First-principles data

When the calcium lanthanum titanium oxide CaLaTi₂O₆ in Fm3̄m (at 6 gigapascals) is calculated with PBE, the theoretical band gap is 0.0 eV.

When the yttrium cadmium sulfide Y₂CdS₄ in Fd3̄m (at 1.5 gigapascals) is calculated with HSE06@PBE, the theoretical band gap is 2.1 eV.

When ordered W₀.₅Mo₀.₅Se₂ in P6̄m2 (+1.6% biaxial strain in (0001), no Poisson relaxation) is calculated with GW (G0W0 from LDA), the theoretical band gap is 1.2 eV. In the lab, W0.5Mo0.5Se2 (monolayer, P63/mmc) shows an optical gap of 1.57 eV (monolayer, 300 K, photoluminescence).

When Ga₂NP in P3m1 (-3.6% biaxial strain in (0001), no Poisson relaxation) is calculated with PBE, the theoretical band gap is 0.0 eV.

We ran HSE06 on InGaB2N4 in P3m1 and found that its theoretical band gap is 2.0 eV.

When the calcium beryllium germanide CaBe₂Ge₂ in P4/nmm is calculated with PBE+D3, the theoretical band gap is 0.0 eV.

We ran PBEsol on zincblende BP ((001) in-plane biaxial strain of +0.75%) and found that its theoretical band gap is 1.0 eV. In experiments on unstrained BP (F-43m), the band gap is 2.0 eV (300 K).

When Mg₂GeO₂S₂ in Cm (+2.4% biaxial strain in (001), no Poisson relaxation) is calculated with PBEsol, the theoretical band gap is 1.1 eV.

When the strontium bismuth tantalum oxide Sr₂BiTaO₆ in Pmm2 is calculated with PBEsol, the theoretical band gap is 1.8 eV.

When CO2 in P6222 is calculated with HSE06@PBE, the theoretical band gap is 8.7 eV.

When the tungsten ruthenium oxide WRuO₄ in P6̄m2 is calculated with HSE06, the theoretical band gap is 0.0 eV.

We ran HSE06@PBE on the yttrium gallium nitride YGaN₂ in Pmc2₁ and found that its theoretical band gap is 2.3 eV.